Calculated properties

formula	space group	system	theory	remark	result	measured
TaSe2	#194	at the lattice parameters of TaS2	PBE+D3(BJ)	without LO-TO splitting	ω_max(Γ) 303 cm⁻¹	-
MoGeSi	#62	(001) biaxial strain, ε = +2.4%	PET-MAD-S 1.6 (machine-learned potential)	-	cell volume per atom 15.4 Å³/atom	-
Pt3SSe5	-	2D sheet	HSE06 hybrid DFT	doubtful	EA 4.38 eV	-
Zn3TeO6	#146	-	SevenNet-l3i5 (machine-learned potential)	-	G_H 35.41 GPa; aggregate Young's modulus Y (VRH) 97.98 GPa; elastic constant C11 237.2 GPa; elastic constant C12 137.3 GPa; elastic constant C13 83.54 GPa; elastic constant C33 199.5 GPa	-
GeSi5N8	#82	(100) biaxial strain, ε = +4.5%	r2SCAN meta-GGA	-	cell volume per atom 10.3 Å³/atom	-
ZrTi4N5	#87	-	DFT (PBEsol)	-	density of states N(E) averaged over approximately E_F ± 0.2 eV 0.404 states/eV per atom	-
AgSbS2	#160	-	DFT (PBEsol)	-	Debye temperature from elastic constants 202.1 K	-
Ba2PCl	#166	under uniaxial strain of +4.5% in the [1-100] direction, other dimensions fixed	PET-OMat-S (machine-learned potential)	without LO-TO splitting	ω_max(Γ) 208 cm⁻¹	-
CaCdO2	P4/mmm	+1.2% biaxial strain in the (001) plane	DFT (PBE)	-	calculated minimum direct band gap 1.047 eV	unstrained Cd0.5Ca0.5O (alloy, Fm-3m): optical gap = 2.83 eV
InTe	-	sheet, +0.5% biaxial strain in its plane	DFT-LDA	-	EA 4.03 eV	-
GaS	-	2D sheet	PBE0@PBE	-	calculated minimum direct band gap 4.144 eV	-
YInTe2Cl2	-	2D sheet, biaxial strain ε_∥ = +4.8%	DFT (PBEsol)	-	calculated bandgap 1.81 eV	-
WMoSe4	P-6m2	+2% biaxial strain in the (0001) plane, other dimensions held	SevenNet-l3i5+D3(BJ) (machine-learned potential)	-	elastic strain energy 10.47 meV atom⁻¹; mean in-plane stress σ_∥ (positive = tensile) 4.049 GPa	-
GeSi7	R3m	-1.5% biaxial strain in the (0001) plane	DFT-LDA	doubtful: the gap is so narrow that the bands may be inverted	directional harmonic mean hole mass ⟨1/m_h*⟩⁻¹ 0.206 m_e	-
beta-GaN	-	-	rSCAN	-	cell volume per atom 11.7 Å³/atom	GaN (P63mc): volume = 11.52 Å³/atom (diffraction)
CaPdCoSb2	P-4m2	-	optB88-vdW	-	density of states N(E) averaged over approximately E_F ± 0.4 eV 0.762 states/eV per atom; largest atomic spin magnetic moment 0.948 μ_B	-
fcc Cu	-	-	SevenNet-l3i5 (machine-learned potential)	-	longitudinal wave speed c_L in a polycrystal 4.832 km/s; transverse sound velocity v_t of the polycrystalline aggregate 2.120 km/s; Debye temperature from elastic constants 313.1 K	longitudinal speed of sound = 5.01 km/s (approximate), transverse speed of sound = 2.27 km/s (approximate), Debye temperature = 315 K (3-layer polytype, calorimetric, fitted where Cm = half of 3R)
SrAl2HfO6	#44	-	r2SCAN meta-GGA	doubtful	directional harmonic mean hole mass ⟨1/m_h*⟩⁻¹ 1.262 m_e	-
Ba2Hf7Se16	#148	-	SevenNet-l3i5+D3(BJ) (machine-learned potential)	-	E_form -1.37 eV atom⁻¹	-
Cs2RbAsBr6	#225	(001) biaxial strain, ε = +0.5%	DFT (PBEsol)	-	cell volume per atom 39.3 Å³/atom	-
Ga2TeSe	#187	P-6m2-ordered, unlike-pair fraction 30%	PBE+D3(BJ)	-	unit-cell parameter a 3.935 angstrom; c-axis length 16.29 angstrom; calculated density 5.261 g/cm3; mean nearest-neighbor separation 2.517 angstrom	-
RbYS2	#166	(11-20) biaxial strain, ε = +2%	DFT (PBEsol)	-	lowest optical phonon frequency at Γ (imaginary shown as negative) 68.54 cm⁻¹	-
TiNbC2	P4/mmm	-	DFT (PBE)	-	Debye temperature from elastic constants 854.8 K	-
Ge2Si3	R-3m	+3% biaxial strain in the (11-20) plane	DFT (PBE)	doubtful: the gap is so narrow that the bands may be crossed or inverted	calculated minimum direct band gap 0.286 eV	-